[HSE03+SOC] orthorhombic TaPtGe (space group Pnma): electronic density of states near the Fermi level (within about 0.4 eV) = 0.430 states/eV per atom
[DFT-PBEsol] orthorhombic HfTi2Cu4Si4 (space group Imm2), +1% isotropic strain within the (010) plane: atomic volume = 13.9 A^3/atom
[SevenNet-l3i5+D3(BJ) (machine-learned potential)] C12Cl8N4O2 (space group C2/m): ΔH_f = -0.04 eV atom⁻¹
[DFT-HSE06] hexagonal VAlO3 (space group P63/mmc), udud magnetic order (remark: doubtful): theoretical band gap = 3.04 eV
[DFT-r2SCAN] orthorhombic Nb5VCoAu (space group Pmm2): lattice parameter along the a axis = 5.084 angstrom, b = 5.106 angstrom, lattice constant c = 5.055 angstrom, ρ = 9.761 g/cm^3, ⟨d_NN⟩ = 2.553 angstrom
[r²SCAN+D3(BJ)-ATM] rock-salt HgSe (space group Fm-3m): atomic volume = 23.3 A^3/atom; vs experiment: HgSe (F-43m): volume = 28.15 Å³/atom (diffraction)
[DFT-PBEsol] orthorhombic Cu2InSn (space group Pmc21) (remark: doubtful): electronic density of states near the Fermi level (within about 0.2 eV) = 0.348 states/eV per atom
[r²SCAN+rVV10] monoclinic PtIr2NiGe4 (space group Pm): electronic density of states near the Fermi level (within about 0.2 eV) = 0.191 states/eV per atom